Simulation summary

1. B4N3P in Pmm2: DFT-PBEsol lattice constant a 2.714 Å, lattice constant b 5.508 Å, lattice constant c 3.846 Å, density 3.357 g/cm³, mean distance to the nearest neighbour 1.628 Å
2. NbTi3Si2Ge2 in #47, P = 7.5 GPa: DFT-PBEsol lattice constant a 3.552 Å, lattice constant b 4.355 Å, lattice constant c 7.467 Å, density 6.295 g/cm³, mean distance to the nearest neighbour 2.567 Å, shortest distance from Ti to its first shell of neighbours 2.542 Å
3. Ti2NbTa2C5 in #160, P = 4.5 GPa: DFT-r2SCAN lattice constant a 3.114 Å, lattice constant c 38.04 Å, density 9.519 g/cm³, mean distance to the nearest neighbour 2.193 Å, shortest distance from Ta to its first shell of neighbours 2.199 Å, longest distance from Ta to its first shell of neighbours 2.220 Å
4. cubic perovskite BaPbO3: DFT (LDA) lattice constant a 4.252 Å, density 8.481 g/cm³, mean distance to the nearest neighbour 2.302 Å; vs measured: a = 4.273 Å (cubic perovskite), density 8.3 g/cm³ (perovskite)
5. TiRuIrAl in #99, +1% [110] uniaxial strain: DFT-PBEsol lattice constant a 3.053 Å, lattice constant c 5.967 Å, density 10.99 g/cm³, mean distance to the nearest neighbour 2.596 Å, shortest distance from Al to its first shell of neighbours 2.601 Å, longest distance from Al to its first shell of neighbours 3.062 Å
6. Mn3OF5 in #2, under biaxial strain of +3% in the (001) plane: DFT-PBEsol (remark: not the ground state) lattice constant a 5.892 Å, lattice constant b 5.919 Å, lattice constant c 7.480 Å, density 4.075 g/cm³, mean distance to the nearest neighbour 2.021 Å, shortest distance from O to its first shell of neighbours 1.902 Å
7. β-NiAs2, under biaxial strain of +2.4% in the (001) plane: DFT-PBEsol lattice constant a 4.848 Å, lattice constant b 5.898 Å, lattice constant c 3.445 Å, density 7.031 g/cm³, mean distance to the nearest neighbour 2.373 Å, shortest distance from Ni to its first shell of neighbours 2.373 Å; vs measured: NiAs2 (Pnnm): a = 4.758, b = 5.795, c = 3.545 Å (powder, on the paper's own axes); unstrained NiAs2 (rammelsbergite, Pnnm): density 7.1 g/cm³ (specific gravity of natural mineral, ±0.1)
8. Cd7S6Se in #160, under biaxial strain of -1% in the (0001) plane: DFT-PBE lattice constant a 4.178 Å, lattice constant c 73.03 Å, density 4.774 g/cm³, mean distance to the nearest neighbour 2.569 Å, shortest distance from Cd to its first shell of neighbours 2.557 Å, longest distance from Cd to its first shell of neighbours 2.673 Å